crystal  symmetry  case  measured  theory  result
SrMg<sub>3</sub>O<sub>4</sub>  Pm-3m  -  -  DFT (PBEsol)  elastic Debye temperature 686.8 K
hcp Ag  -  at 1.5 GPa  -  EAM (force field)  lowest optical phonon at the zone centre (negative if imaginary) 80.51 cm⁻¹
zinc-blende AlAs  F-43m  -3.6% uniaxial strain along [110], other dimensions held  -  PET-OMAD-S (machine-learned potential)  energy relative to the unstrained cell 12.12 meV/atom; uniaxial stress, positive in tension -4.800 GPa
MgZnO2  P4/mmm  +4.5% shear strain between [001] and [100]  -  PBE+D3(BJ)  mean electron mass 0.23 electron masses
rock-salt ZrN  Fm-3m  at 10 GPa  ZrN (fcc, Fm-3m) at ambient pressure: Young's modulus 510 GPa; ZrN (rock salt, Fm-3m) at ambient pressure: shear modulus 153 GPa (average shear modulus), C11 471 GPa, C12 88 GPa  DFT-LDA  density of states within about 0.2 eV of the Fermi level 0.305 states/eV per atom; mean Fermi velocity 10.88 10⁵ m/s; shear modulus (Hill average) 178.6 GPa; Young's modulus (Hill average) 453.1 GPa; elastic constant C11 715.7 GPa; elastic constant C12 132.0 GPa
fluorite-type SrCl<sub>2</sub>  -  -  shear modulus 14.69 GPa (fluorite, 300 K, Hill average from single-crystal constants, resonance), C11 70.2 GPa, C12 16.4 GPa (195 K, ultrasonic pulse echo), C44 9.45 GPa (fluorite, single crystal, 300 K, ultrasonic)  DFT (PBEsol)  shear modulus (Hill average) 15.16 GPa; Young's modulus (Hill average) 40.26 GPa; elastic constant C11 73.86 GPa; elastic constant C12 21.40 GPa; elastic constant C44 10.33 GPa
β-NaN<sub>3</sub>  -  +1.6% biaxial strain in the (0001) plane, other dimensions held  -  DFT (PBEsol)  energy relative to the unstrained cell 0.843 meV/atom; mean in-plane stress, positive in tension 0.733 GPa
NbCu<sub>2</sub>Al  Fm-3m  -  -  PET-OMAD-S (machine-learned potential)  shear modulus (Hill average) 28.70 GPa; Young's modulus (Hill average) 80.84 GPa; elastic constant C11 157.2 GPa; elastic constant C12 141.8 GPa; elastic constant C44 63.36 GPa; Poisson's ratio (Hill average) 0.408
B19 WIr  Pmma  -0.75% biaxial strain in the (001) plane  WIr (Pmma): a = 4.452, b = 2.76, c = 4.811 Å (on the paper's own axes)  DFT (PBEsol)  lattice constant a 4.408 Å; lattice constant b 2.736 Å; lattice constant c 4.831 Å; density 21.44 g/cm³; mean distance to the nearest neighbour 2.696 Å; shortest distance from W to its first shell of neighbours 2.696 Å
1T-SnS<sub>2</sub>  -  +1.5% biaxial strain in the (0001) plane  -  r2SCAN+rVV10  hole mass (harmonic mean over directions) 0.550 m_e; energy relative to the unstrained cell 5.098 meV/atom; mean in-plane stress, positive in tension 2.321 GPa
MoW2  P-3m1  -  -  DFT (PBE)  volume 16.1 Å³ per atom
Al  Fm-3m  -  density 2.7 g/cm³ (cubic, 293 K), a = 4.04 Å (fcc, 298 K)  DFT (PBEsol)  density 2.775 g/cm³; mean distance to the nearest neighbour 2.837 Å; lattice constant a 4.012 Å; mean distance from the Al site to its 12 nearest neighbours 2.837 Å